First-principles data

PdCuAsO [P4/nmm], -0.75% biaxial strain in the (001) plane
functional: DFT (LDA)
calculated band gap: 0.00 eV

wolframite-type gallium tantalate
functional: GW (G0W0 from r2SCAN)
calculated band gap: 5.39 eV
measured: band gap = 4.61 eV (powder, diffuse reflectance)

trigonal Nb2W2S7Se [P3m1], +3.6% shear strain between [1-100] and [0001]
functional: r2SCAN+D3(BJ)
mean distance to the nearest neighbour: 2.445 Å
shortest distance from Se to its first shell of neighbours: 2.570 Å
longest distance from Se to its first shell of neighbours: 2.574 Å

orthorhombic hafnium nickel silicide (HfNiSi3) [Cmmm]
functional: DFT-PBEsol
volume: 14.6 Å³/atom

orthorhombic intermetallic Cu2Au2In3Sn [Pmm2]
functional: DFT-PBEsol
density: 10.73 g/cm³
mean distance to the nearest neighbour: 2.702 Å
lattice constant a: 3.587 Å
lattice constant b: 4.149 Å
lattice constant c: 10.23 Å
mean distance from the Cu site to its 9 nearest neighbours: 2.731 Å

orthorhombic barium hafnium selenide (BaHfSe3) [Amm2]
functional: DFT (LDA)
onset of strong absorption (10 per μm): 1.368 eV
reflectance at 589 nm: 37.07 %
refractive index at 589 nm: 3.698
extinction coefficient at 589 nm: 1.197
refractive index at 193 nm: 2.171
extinction coefficient at 193 nm: 1.596

monoclinic lanthanum gold selenide (LaAuSe2) [Pc]
functional: DFT-r2SCAN
electron effective mass: 0.60 m_e

FeB-type zirconium monogermanide, at 8 GPa
functional: DFT-PBEsol
volume: 17.4 Å³/atom

orthorhombic cobalt nickel silicide (CoNiSi) [Pnma], at 20 GPa
functional: mTASK
density of states within about 0.4 eV of the Fermi level: 0.656 states/eV per atom

BaAg2Pd [Cmcm], +1.6% biaxial strain in the (100) plane
functional: DFT-r2SCAN
calculated band gap: 0.00 eV

BaMn2NP [Cmcm]
functional: DFT-HSE06
remark: not the ground state
largest spin moment on one atom: 3.223 μB

orthorhombic intermetallic MnPt4Li3 [Pmmm]
functional: MACE-MPA-0 (machine-learned potential)
remark: without LO-TO splitting
highest zone-center phonon: 395 cm-1

tetragonal intermetallic PtPd6Cd [P4/mmm]
functional: OFR2
density of states within about 0.2 eV of the Fermi level: 1.595 states/eV per atom

rhombohedral gallium cobalt fluoride (GaCoF6) [R-3]
functional: DFT-r2SCAN
volume: 11.6 Å³/atom

Al4GaAs5 [I-4]
functional: DFT-r2SCAN
longitudinal speed of sound in a polycrystal: 5.829 km/s
transverse speed of sound in a polycrystal: 3.368 km/s
elastic Debye temperature: 392.2 K

monoclinic intermetallic Hf4Zn2Ga5 [P2/m]
functional: HISS
density of states within about 0.4 eV of the Fermi level: 0.281 states/eV per atom